r2SCAN+D4 run on C6H18AlCl3N2 [No. 62] finished: volume per atom = 10 Å^3/atom [measured: volume = 10.38 Å³/atom (203 K, diffraction)]
r2SCAN+D4 run on C6H8N2O2 [P21/c], +2.4% biaxial strain in the (001) plane finished: volume per atom = 9 Å^3/atom [measured: unstrained C6H8N2O2 (P21/c): volume = 8.64 Å³/atom (173 K, diffraction)]
PET-OMat-S (machine-learned potential) run on MnFe3Co2Pd4 [No. 25] finished: volume per atom = 13 Å^3/atom
BLYP run on Ti2TaMoCu2 [No. 99] finished: volume per atom = 16 Å^3/atom
rVV10 run on C9H11NO3 [P1] finished: volume per atom = 9 Å^3/atom [measured: volume = 9.32 Å³/atom (173 K, diffraction)]
PET-MAD-S 1.6+D3(BJ) (machine-learned potential) run on Te2As2Se [No. 166] finished: volume per atom = 27 Å^3/atom
DFT-PBEsol run on Au2PbGa2 [No. 194] finished: volume per atom = 21 Å^3/atom
DFT-r2SCAN run on Sn4Ge3Si3 [No. 44] finished: volume per atom = 26 Å^3/atom
DFT-r2SCAN run on In3AlSb4 [No. 123] finished: volume per atom = 27 Å^3/atom
DFT-PBE run on Tb3Co2Ga5Si4 [No. 71] finished: volume per atom = 17 Å^3/atom
DFT-PBEsol run on SrAg2SnS3Se [No. 1], uniaxial [010] strain of -1.5% finished: volume per atom = 24 Å^3/atom
DFT-PBEsol run on cubic TiS2 finished: volume per atom = 19 Å^3/atom [measured: TiS2 (C2/m): volume = 39.12 Å³/atom (diffraction)]